Simulation summary

ordered W$_{0.25}$Mo$_{0.75}$S$_{2}$ [P$\bar{6}$m2], +0.75% uniaxial strain parallel to [11$\bar{2}$0] by PBE+D3(BJ) → volume 17 Å³/atom
Ga$_{3}$PAs$_{2}$ [P3m1] by GGA-PBEsol → volume 22 Å³/atom
Ba$_{3}$SrTa$_{2}$O$_{9}$ (barium strontium tantalum oxide) [P6$_{3}$/mmc], -1.6% equibiaxial strain in (10$\bar{1}$0) by GGA-PBEsol → volume 16 Å³/atom; vs experimental value: unstrained Ba3SrTa2O9 (P63/mmc): volume 16.34 Å³/atom (diffraction)
NbV$_{4}$Si$_{3}$ (niobium vanadium silicide) [I4/mcm], +3.6% equibiaxial strain in (001) by r²SCAN → volume 14 Å³/atom
α-silicon nitride, -2.4% equibiaxial strain in (0001) by GFN1-xTB (tight binding) → volume 11 Å³/atom; vs experimental value: unstrained Si3N4 (P31c): volume 10.49 Å³/atom (diffraction)
LuNiFeO$_{4}$ (lutetium nickel iron oxide) [R3m] by GGA-PBE → volume 12 Å³/atom
CaCu5-type LaCo$_{5}$ [P6/mmm] by r²SCAN → volume 15 Å³/atom; vs experimental value: volume 14.96 Å³/atom (diffraction)
tsumoite (bismuth monotelluride) by PBE+D3(BJ) → volume 34 Å³/atom; vs experimental value: volume 33.89 Å³/atom (diffraction)